First-principles data

At the PW91 level, the (11-20) surface of ordered In0.5Ga0.5P0.5Sb0.5 (#160) (4.2-Å-thick slab) shows a VBM depth below vacuum of 5.09 eV.

At the PBE level, the (010) surface of Ag2S (#63) (11.1-Å-thick slab) shows a VBM depth below vacuum of 5.52 eV.

According to PBEsol, the (11-20) surface of ferroelectric LiNbO3 (R3c) (10.3 Å film) has a VBM depth below vacuum of 6.98 eV.

According to r2SCAN, the (110) surface of RbBr (#221) (22.4-Å-thick slab) has a VBM depth below vacuum of 5.47 eV.

According to PBE, the (11-20) surface of ordered In0.25Ga0.75P (#156) (9.9-Å-thick slab) has a VBM depth below vacuum of 5.37 eV.

According to PBEsol, a two-dimensional crystal of WSeTe (+1.2% in-plane biaxial strain) (remark: doubtful) has a VBM depth below vacuum of 5.37 eV.

At the r2SCAN level, the (001) surface of diamond-cubic Ge (#227) (slab thickness 8.6 Å, H-passivated) shows a VBM depth below vacuum of 4.94 eV.

At the PBE+D2 level, the (11-20) surface of wurtzite AlN (9.3-Å-thick slab) shows a VBM depth below vacuum of 5.84 eV. When AlN (P63mc) is measured, the ionisation energy is 9.5 eV (air-exposed epitaxial film, unchanged after sputter and anneal, synchrotron ARUPS).

According to PBE, the (11-20) surface of ordered AlP0.5As0.5 (#160) (5.9-Å-thick slab) has a VBM depth below vacuum of 5.44 eV.

At the r2SCAN+rVV10 level, a sheet of Bi3SbTe6 (Cm) (2 layers) (remark: doubtful) shows a VBM depth below vacuum of 5.07 eV.

According to r2SCAN, the (110) surface of HgTe (F-43m) (11.5 Å film) has a VBM depth below vacuum of 5.05 eV. Measurements on HgTe (F-43m) find an ionisation energy of 5.5 eV (photoelectric threshold).

At the PBE level, a two-dimensional crystal of Si2Ge4As3P3 (remark: doubtful) shows a VBM depth below vacuum of 5.35 eV.

According to HSE06@PBE, the (110) surface of cubic AlAs (14.2-Å-thick slab) has a VBM depth below vacuum of 5.73 eV. Experiment gives AlAs (F-43m) an ionisation energy of 6 eV.

According to PBE0@PBE, the (11-20) surface of PbSnSSe (R3m) (8.5 Å film) has a VBM depth below vacuum of 5.20 eV.

According to HSE06@PBE, the (11-20) surface of HgCd2S2Se (#156) (8.6-Å-thick slab) has a VBM depth below vacuum of 6.39 eV.

According to r2SCAN, the (10-10) surface of wurtzite ZnO (5.7-Å-thick slab) has a VBM depth below vacuum of 6.06 eV. Experimentally, the (10-10) surface of ZnO (P63mc) has an ionisation energy of 8 eV ((10-10) face).